First-principles data

Formula, Symmetry, Case, Theory, Remark, Computed band gap [eV], experimental value
trigonal GaIn₂SbAs₂, P3m1, "(112̄0) face, 8.8 Å film", GGA-PBE, -, 0.79, -
monoclinic Ga₆P₃Sb₂As, C2, -, PBE0, -, 1.59, -
orthorhombic ZnHg₂Te₃, Imm2, "(010) face, 13.3 Å film", LDA, -, 0.58, -
Al2PSb, R3m, "(11-20) surface, 4.1 Å film", HSE06@PBE, -, 2.53, -
cubic Bi₂K, Fd3̄m, -, vdW-DF-cx, -, 0.00, "band gap = 0 eV (a metal, no gap)"
trigonal Ga₂AsBi, P3m1, "(112̄0) face, 6.5 Å film", GGA-PBE, -, 0.29, -
SnSb2Se2Te2, R3m, -, PBEsol+D3(BJ), doubtful: the gap is so narrow that the bands may be crossed or inverted, 0.09, -
rhombohedral GaS, R3m, -, PBE+D3(BJ), -, 1.53, "GaS (3-layer polytype, R3m): band gap = 2.53 eV (nanostructure, optical)"
Sc4AlGaN6, Cm, -, GGA-PBE, -, 0.94, -
monoclinic NbYO₄, P2₁, -, optB86b-vdW, -, 2.58, "NbYO4 (monoclinic fergusonite, C2/c): band gap = 4.55 eV (powder, UV-vis diffuse reflectance)"
tetragonal Ni₂Pd₂Co, I4mm, "(110) face, 7.4 Å film", GGA-PBEsol, -, 0.00, -
rhombohedral ordered Cd₀.₅Hg₀.₅S, R3m, "(112̄0) face, 8.4 Å film", PBE0@PBE, -, 2.62, -